Calculated properties

With PBEsol, we obtain for Na2CdSnSe4 in No. 82 a volume per atom of 30.0 Å³ per atom.
With LDA, we obtain for Ti2W in No. 164 a N(E) within ~0.2 eV of EF of 1.343 states/eV per atom and a ⟨vF⟩ of 2.828 10⁵ m/s.
With r2SCAN, we obtain for Ba2AlTaO6 (barium aluminum tantalate) in No. 225 a me* of 0.93 m_e.
With PBEsol, we obtain for Ga3As2Sb in No. 8 (remark: without LO-TO splitting) a highest Γ-point phonon frequency of 256 1/cm.
With LDA, we obtain for SrAl2Te4 in No. 97 a calculated band gap of 1.26 eV.
With PBEsol, we obtain for Ag2CuZn in No. 99 a lowest zone-center optical phonon frequency (negative if imaginary) of 102.0 1/cm.
In experiments on V3Au (Pm-3m), the volume is 15.57 Å³/atom (diffraction). With r²SCAN+D3(BJ), we obtain for A15 V3Au in No. 223 a volume per atom of 13.9 Å³ per atom.
With HSE06, we obtain for BeZnTe2 in No. 160 (+2.4% biaxial strain in the (0001) plane, other dimensions held) a calculated min. direct gap of 2.784 eV.
With HSE06, we obtain for Nb3AlC in No. 221 a heat of formation of -0.27 eV per atom.
Calculations on Ge3Si11 in No. 160 with PET-OMAD-S (machine-learned potential) yield a heat of formation of 0.01 eV per atom.
Experimentally, SrTiO3 (Pm-3m) has a volume of 11.85 Å³/atom (diffraction). With MACE-MPA-0+D3(BJ) (machine-learned potential), we obtain for cubic SrTiO3 in Pm-3m a volume per atom of 12.0 Å³ per atom.
With LDA, we obtain for Al4Sb3As in No. 221 a bulk modulus B0 of 74 GPa.
Calculations on Cs2PtF2Br2 in No. 25 with SevenNet-0 (machine-learned potential) yield a Hill shear modulus of 4.52 GPa, a polycrystalline Young's modulus (Hill) of 11.72 GPa, a Voigt-Reuss-Hill Poisson ratio ν_VRH of 0.297, a polycrystalline P-wave velocity of 1.874 km/s, an aggregate shear-wave velocity VS of 1.007 km/s and an elastic Debye temperature θD of 102.3 K.
Calculations on Sn7GeAs8Se8 in No. 3 (at 4 GPa) with r²SCAN+D3(BJ) yield an a of 5.303 angstrom, a b-axis length of 10.95 angstrom, a unit-cell edge length c of 10.55 angstrom, a density of 5.785 g/cm3, a mean NN distance of 2.471 angstrom and a minimum first-shell coordination distance d_min of As of 2.433 angstrom.
Calculations on ZrTi2O in Cmmm with PBEsol yield a heat of formation of -1.52 eV per atom.
With PBEsol, we obtain for Co4Mn3Fe in No. 229 a N(E) within ~0.2 eV of EF of 0.747 states/eV per atom, a spin polarization ratio near the Fermi energy of 74.00 % and a maximum local spin moment of 2.845 μ_B.
As measured, OsP2 (Pnnm) has a volume of 14.45 Å³/atom (120 K, diffraction). With LAK, we obtain for marcasite-type osmium diphosphide in No. 58 a volume per atom of 15.0 Å³ per atom.
Calculations on NaLi2LaP2 in P-3m1 with LDA yield an elastic stiffness coefficient c13 of 29.54 GPa, an elastic stiffness coefficient c33 of 97.68 GPa, an elastic stiffness coefficient c44 of 52.63 GPa, a Voigt-Reuss-Hill Poisson ratio ν_VRH of 0.180, a polycrystalline P-wave velocity of 5.809 km/s and an aggregate shear-wave velocity VS of 3.627 km/s.
Calculations on ZnCd3S2Te2 in No. 8 with r²SCAN50 yield a calculated band gap of 3.74 eV.
Calculations on Sn3Ge3Pb4 in No. 160 with N12 yield a N(E) within ~0.2 eV of EF of 0.190 states/eV per atom.
Calculations on VWAuPt in No. 47 (on the lattice of VWRhPt) with r2SCAN yield a lowest zone-center optical phonon frequency (negative if imaginary) of 90.56 1/cm.
As measured, unstrained SrCuO2 (phase not stated) has an optical gap of 1.8 eV (charge-transfer gap). Calculations on infinite-layer SrCuO2 (+6.75% shear strain between [110] and [001]) with PBEsol+DMFT yield a calculated band gap of 0.00 eV.
With HSE06, we obtain for MgBeZn2Te4 in No. 160 a calculated band gap of 2.58 eV.
Calculations on TlCu3O2 in No. 164 with PBEsol (remark: doubtful: it relaxed to a cell whose proportions differ from the given one's by over 8%) yield an elastic stiffness coefficient c13 of 23.80 GPa, an elastic stiffness coefficient c33 of 25.26 GPa, an elastic stiffness coefficient c44 of 7.62 GPa, a Voigt-Reuss-Hill Poisson ratio ν_VRH of 0.376, a polycrystalline P-wave velocity of 2.285 km/s and an aggregate shear-wave velocity VS of 1.018 km/s.
With PBEsol, we obtain for YSc3O8 in Cm (remark: without LO-TO splitting) a highest Γ-point phonon frequency of 931 1/cm.
With r2SCAN, we obtain for BaSr2NiS2O2 in No. 1 (remark: doubtful: the cell and its end members may not have kept one structure) a formation energy referenced to the C2/c phases of BaSr2NiO4 and BaSr2NiS4 of 54.84 meV/atom.
With LDA, we obtain for C54 titanium digermanide in No. 70 (+1% biaxial strain in the (100) plane) a N(E) within ~0.2 eV of EF of 0.366 states/eV per atom, a strain-induced change in total energy of 2.996 meV/atom and a mean in-plane stress (negative in compression) of 3.064 GPa.
With r²SCAN+D3(BJ), we obtain for MgLa2GeO6 in No. 148 a volume per atom of 11.6 Å³ per atom.
Calculations on Rh2Cu3Al3 in No. 189 with revTPSS yield a heat of formation of -0.44 eV per atom.
Calculations on GaAlB3N5 in No. 160 (at 5 GPa) with HSE06 yield a calculated band gap of 3.57 eV.
With PBEsol, we obtain for SnSi4 in No. 166 a lowest zone-center optical phonon frequency (negative if imaginary) of 45.00 1/cm, a directionally averaged lattice thermal conductivity κL at room temperature of 37.79 W m-1 K-1, a κL (⊥ c, 300 K) of 46.82 W m-1 K-1, a κL along the c axis at room temperature of 19.72 W m-1 K-1 and a mean phonon thermal conductivity κph at room temperature, excluding phonon-isotope scattering of 41.53 W m-1 K-1.
With MACE-MPA-0 (machine-learned potential), we obtain for TaW4Mo in No. 35 a Hill shear modulus of 129.3 GPa, a polycrystalline Young's modulus (Hill) of 344.4 GPa, a Voigt-Reuss-Hill Poisson ratio ν_VRH of 0.332, a polycrystalline P-wave velocity of 5.468 km/s, an aggregate shear-wave velocity VS of 2.745 km/s and an elastic Debye temperature θD of 361.4 K.